Computed values

Tl₃AgI₄ (No. 59), (012) facet by r2SCAN+rVV10 -> surface energy 0.3 J/m²
Ag13Zn2 (P-1), (10-2) surface by r²SCAN -> surface energy 1.0 J/m²
Ba₂CaB₂N₄ (No. 166) by r2SCAN+rVV10 -> density 4.28 g/cm³, energy above competing phases -12 meV/atom, cohesive energy 5.59 eV/atom
CaY₆ThC₁₀ (No. 6) by r²SCAN -> bulk modulus 100 GPa
Ni₂RuWRe₂O₁₁F (No. 38) by r²SCAN (remark: the magnetic order is undecided) -> net magnetic moment 0.2 μB per atom
AgCuO2 (P63/mmc), no spin by r²SCAN -> formation energy -0.4 eV per atom
Ca₁₀V₆O₂₅ (No. 174) by r²SCAN -> volume 14 Å³ per atom
Ba₆Zn₂MnHfMo₂O₁₈ (No. 71) by r2SCAN+U -> shear modulus 68 GPa, Young's modulus 176 GPa
BaSr₂AgCdS₃F₃ (No. 115), (113) facet by r²SCAN -> surface energy 0.6 J/m²
ScAlO3 perovskite (Pnma) by r2SCAN+rVV10 -> formation energy -3.6 eV per atom
Tl₂GeO₃ (No. 194) by HSEsol -> volume 20 Å³ per atom
TiSn₂O₄ (No. 135) by HSE06 -> calculated least direct gap 2.00 eV [expt.: optical gap 1.5 eV (roughly, the onset of the photovoltage, at an unstated temperature, by surface photovoltage spectroscopy, on a powder)]
LaPrNi₈Ru₂ (No. 47) by r²SCAN -> shear modulus 59 GPa, Young's modulus 156 GPa
KNaAl2Te2S2 (P4212), (110) surface by r2SCAN+rVV10 (remark: the crystal distorts in a learned potential) -> semilocal electron affinity 1.16 eV, semilocal ionisation energy 3.73 eV
Cu₂InSn (No. 123) by r²SCAN -> density 8.45 g/cm³, cohesive energy 3.13 eV/atom, states at Fermi level 0.391 per eV per atom
NbNi2Te3 (P21/m) by r2SCAN+rVV10 (remark: another defect is cheaper) -> energy of the cheapest swap of two unlike atoms 1.78 eV
LiFeO₂ (No. 12), ion: Li, by: vacancy, directions: 1 by r2SCAN (on a learned potential's structures, which DFT didn't relax again where its forces were small, with any size correction from that potential's own relaxations) -> migration barrier for Li by vacancies along the easiest path 0.22 eV
L11 PtAg by PBEsol -> density 16.11 g/cm³, energy above competing phases -14 meV/atom, states at Fermi level 0.40 per eV per atom
CdHfO3 (Pnma) by r²SCAN -> formation energy -2.8 eV per atom
ScHf₆TaGe₁₆ (No. 5), (130) facet by r²SCAN (remark: on the HfTaGe6 side of (130), with the saddle 0.19 eV below the gas) -> barrier to splitting gaseous H2 in r2SCAN 0 eV
Sr7Ag7CuHg(AsO4)8 (Cm) by r2SCANh -> volume 15 Å³ per atom
Li₂Si₄O₉ (No. 15) by HSE06 -> calculated least direct gap 7.36 eV
Li₂CuSbS₄ (No. 121), (101) facet by r²SCAN -> surface energy 0.4 J/m²
La3BiO6 (Ia-3) by HSE06 -> calculated band gap 3.5 eV
Co₅Ga₃ (No. 65) by r²SCAN -> volume 12 Å³ per atom
SrCaSi (No. 62) by QSGW -> calculated band gap 1.1 eV
LuSeI (No. 59), arsenic substituting for selenium by r2SCAN+rVV10, against HSE06's band edges (remark: relaxed again to a c axis 12% shorter than its try's) -> defect's donor level, below the conduction-band bottom 2.59 eV, defect's acceptor level, above the valence-band top 0.93 eV, defect's deepest level, from the nearer band edge 0.93 eV, peak energy of the acceptor's emission 1.54 eV, defect's classical barrier to capture 1.18 eV
CuPS (No. 62), (111) facet by r²SCAN -> surface energy 0.6 J/m²
TaPt₂ (No. 164) by r²SCAN -> net magnetic moment 0.0 μB per atom
Cu₂₄Al₇Sn (No. 221) by r²SCAN -> formation energy -0.2 eV per atom
CaGa2Se4 (C2/m) by r2SCAN+rVV10 -> net magnetic moment 0.0 μB per atom
RbScO2 (P63/mmc) by r2SCAN+rVV10 -> volume 14 Å³ per atom [expt.: volume 14.63 Å³/atom (diffraction)]